Crystal; Space group; Case; Theory; V/N [Å^3/atom]; measured
orthorhombic Ge4Hf2Ni4Ti; Immm, orthorhombic; -; DFT-r2SCAN; 14.4; -
triclinic C9H6FeO8; P-1, triclinic; at 1.5 GPa; r²SCAN+D3(BJ); 10.3; C9H6FeO8 (P-1) at ambient pressure: volume 11.81 Å³/atom (100 K, diffraction)
rhombohedral PbS7Zn6; R3m, rhombohedral; -; DFT-PBEsol; 20.8; -
Ni4IrPdGe2; P-4m2; -; SevenNet-l3i5 (machine-learned potential); 12.9; -
monoclinic Hf3SSe3Te2; Cm, monoclinic; -; r²SCAN+rVV10; 26.9; -
tetragonal CrPt6V; P4/mmm, tetragonal; ε_biax = +1.5% in the (001) plane; DFT-PBEsol; 14.6; -
tetragonal As2Cr3O2Pb2; I-4m2, tetragonal; ε_biax = -3% in the (001) plane; DFT-PBEsol; 16.8; -
tetragonal AsLa4Se7; P-4m2, tetragonal; -; SevenNet-0 (machine-learned potential); 25.8; -
orthorhombic MgOS; Imm2, orthorhombic; -; MS1; 14.7; -
trigonal S4Se6Sn4V; P3m1, trigonal; -; r²SCAN+rVV10; 24.0; -
trigonal Bi2Se; P-3m1, trigonal; -; rev-vdW-DF2; 31.8; -
monoclinic CaCu2SSiTe3; Pc, monoclinic; -; DFT-PBEsol; 25.9; -
rhombohedral MgPt4Sn2Sr; R-3m, rhombohedral; uniaxial [0001] strain of +1.5%; DFT-r2SCAN; 20.4; -
monoclinic SSeZr; Cm, monoclinic; -; r²SCAN+D3(BJ); 24.0; -
trigonal Cs2ScSe4Y; P-3m1, trigonal; -; DFT-r2SCAN; 31.0; -
orthorhombic MoS8W3; Imm2, orthorhombic; ε_biax = -1% in the (010) plane; SevenNet-0+D3(BJ) (machine-learned potential); 17.0; -
tetragonal bismuth oxyselenide; I4/mmm, tetragonal; uniaxial [100] strain of +1.5%; r²SCAN0; 18.3; unstrained Bi2O2Se (I4/mmm): volume 18.49 Å³/atom (diffraction)
monoclinic Cu5Pd2; C2/c, monoclinic; -; DFT-r2SCAN; 12.6; -
cubic NSc2Ti6; Fm-3m, cubic; uniaxial [001] strain of -1.5%; DFT-PBEsol; 16.2; -
orthorhombic AgPd2Sr2; Immm, orthorhombic; -; SG4; 23.8; -
tetragonal Si4W3; I4/mmm, tetragonal; -; DFT-HSE06; 13.7; -
orthorhombic CN2O3Ti12; Cmm2, orthorhombic; -; DFT-HSE06; 12.2; -
LiAg3; Pm-3m; -; vdW-DF-cx; 16.3; -
ScRhSnAl4; P4/mmm; -1% biaxial strain in the (100) plane; DFT-r2SCAN; 17.6; -
rhombohedral rubidium bromide; R3m, rhombohedral; -; DFT-PBEsol; 40.1; RbBr (Fm-3m): volume 40.65 Å³/atom (diffraction)
La2Au6Si; P-3m1; -; DFT-PBEsol; 20.5; -
tetragonal Au4W; I4/m, tetragonal; uniaxial [100] strain of +1%; DFT-PBEsol; 16.8; -
monoclinic KLaO6Ru2; C2/m, monoclinic; -; DFT-r2SCAN; 17.2; -
α-tantalum; -; -; PET-MAD-S 1.6 (machine-learned potential); 18.1; volume 18.06 Å³/atom (diffraction)
hexagonal Ag3Ga3Ge2Pt; P-62m, hexagonal; -; DFT-PBEsol; 17.2; -
monoclinic SSeW; Pm, monoclinic; -; rev-vdW-DF2; 19.3; -
hexagonal SRO; P6_3mc, hexagonal; at 15 GPa; vdW-DF2; 12.6; SrRuO3 (Pnma) at ambient pressure: volume 12.08 Å³/atom (diffraction)